DFT results

SnGeSi₄O₁₂ (C2, monoclinic) was studied in DFT-PBEsol, where its heat of formation equals -2.42 eV/atom.
Within LAK, theta-Al₂O₃ (remark: doubtful: it includes the strain energy of another functional's geometry) is found to have a heat of formation of -3.34 eV/atom. As measured, Al2O3 (α, R-3c) has a formation enthalpy of -1675 kJ/mol (298 K).
Within DFT-r2SCAN, Zr₆C₅N (P-31m, trigonal) (remark: doubtful: it includes the strain energy of another functional's geometry) is found to have a heat of formation of -1.03 eV/atom.
Within DFT-PBEsol, MgCu₂ZnO₄ (Pmmm, orthorhombic) is found to have a heat of formation of -1.28 eV/atom.
Ba₂CaPbO (P4/mmm, tetragonal) was studied in PBE+D3(BJ), where its heat of formation equals -1.45 eV/atom.
Within SevenNet-l3i5 (machine-learned potential), TaWTe₄ (Cm, monoclinic) (remark: doubtful: it includes the strain energy of another functional's geometry) is found to have a heat of formation of -0.16 eV/atom.
Within vdW-DF-cx, a nanosheet of 3R-WS₂ (1 layer) is found to have a heat of formation of -0.91 eV/atom.
GaVC₂ (R3m, rhombohedral) was studied in PET-OMat-S (machine-learned potential), where its heat of formation equals 0.41 eV/atom.
W₂TaMoGe₂Si₆ (I4mm, tetragonal) was studied in MACE-MPA-0 (machine-learned potential), where its heat of formation equals -0.30 eV/atom.
Within DFT-PBE, Sr₂HfTiO₆ (P4/mmm, tetragonal) is found to have a heat of formation of -3.26 eV/atom.
Within DFT-PBEsol, Cs₂Tl₂BrCl₅ (I4mm, tetragonal) is found to have a heat of formation of -1.34 eV/atom.
Within DFT-PBE, CoB (Pnma, orthorhombic) is found to have a heat of formation of -0.40 eV/atom.
SnBiSbTe₄ (R3m, rhombohedral) was studied in r²SCAN+rVV10 (remark: doubtful: it includes the strain energy of another functional's geometry), where its heat of formation equals -0.22 eV/atom.
Within PBE+D3, SnGe (R-3m, rhombohedral) (remark: doubtful: it includes the strain energy of another functional's geometry) is found to have a heat of formation of 0.03 eV/atom.
Within DFT-PBE, ZrTiO4 (I41/a) (remark: doubtful: it includes the strain energy of another functional's geometry) is found to have a heat of formation of -3.22 eV/atom. Experiment gives ZrTiO4 (alloy, Pbcn) a formation enthalpy of -2024 kJ/mol (298 K, oxide-melt solution calorimetry).
AlB₃N₃P (Cm, monoclinic) was studied in vdW-DF-C09 (remark: doubtful: it includes the strain energy of another functional's geometry), where its heat of formation equals -0.86 eV/atom.
Within PET-OMAD-S (machine-learned potential), alpha-WP₂ is found to have a heat of formation of -0.49 eV/atom.
Within MACE-MPA-0 (machine-learned potential), VMoPt₄ (C2/m, monoclinic) is found to have a heat of formation of -0.45 eV/atom.
Within PET-OMAD-S+D3(BJ) (machine-learned potential), WMoSTe₂Se (Pmn2₁, orthorhombic) is found to have a heat of formation of -0.48 eV/atom.
MgO (Fm-3m) was studied in DFT-PBEsol, where its heat of formation equals -2.82 eV/atom. As measured, MgO (Fm-3m) has a formation enthalpy of -600 kJ/mol (powder, tabulated experimental enthalpy).
Zr₂Sn₂GeC₃ (Cmm2, orthorhombic) was studied in PET-MAD-S 1.6 (machine-learned potential), where its heat of formation equals 0.34 eV/atom.
Mg₄AsBr₅ (P-62m, hexagonal) was studied in PET-OMAD-S+D3(BJ) (machine-learned potential), where its heat of formation equals -1.31 eV/atom.
Ga₆As₅N (P31m, trigonal) was studied in MACE-MPA-0+D3(BJ) (machine-learned potential), where its heat of formation equals -0.28 eV/atom.
Within PET-MAD-S 1.6 (machine-learned potential), TiV₂H₄ (I4₁/a, tetragonal) is found to have a heat of formation of -0.27 eV/atom.
Ba₈Bi₂AsP (Amm2, orthorhombic) was studied in DFT (LDA) (remark: doubtful: it includes the strain energy of another functional's geometry), where its heat of formation equals -0.79 eV/atom.
Within SCAN, BNbO₄ (I4₁/amd, tetragonal) (remark: doubtful: it includes the strain energy of another functional's geometry) is found to have a heat of formation of -2.89 eV/atom.
Cu₃TaSe₃S (R3m, rhombohedral) was studied in DFT-PBEsol, where its heat of formation equals -0.52 eV/atom.
Ag2TaNbO6 (C2) was studied in DFT-PBE, where its heat of formation equals -1.96 eV/atom.
CO₂ (P3₁21, trigonal) was studied in MACE-MPA-0 (machine-learned potential), where its heat of formation equals -0.91 eV/atom.
Within DFT-PBEsol, Cu₆In₃ScGa₂O₁₂ (P-31m, trigonal) is found to have a heat of formation of -1.43 eV/atom.
Within DFT (LDA), Y5InN6 (C2/m) (remark: doubtful: it includes the strain energy of another functional's geometry) is found to have a heat of formation of -1.78 eV/atom.
K₂PdF₄ (I4/mmm, tetragonal) was studied in PET-MAD-S 1.6 (machine-learned potential), where its heat of formation equals -2.33 eV/atom.